First-principles data

Calculations on tetragonal TiFe3Ga2 (#123) with PET-OMat-S (machine-learned potential) yield a bulk modulus of 140 GPa.
With DFT (PBEsol), we obtain for Li (Fm-3m) a bulk modulus of 14 GPa. When Li (Im-3m) is measured, the bulk modulus is 11.6 GPa (experimental value quoted from Kittel's table).